Calculated properties

Within MACE-MPA-0 (machine-learned potential), indium orthoniobate (C2/m, No. 12) is found to have a volume per atom of 15 Å³ per atom. Measurements on InNbO4 (P2/c) find a volume of 11.96 Å³/atom (diffraction).
AlCo₈NbTi₂ (Fmmm, No. 69) was studied in PBEsol, where its volume per atom equals 12 Å³ per atom.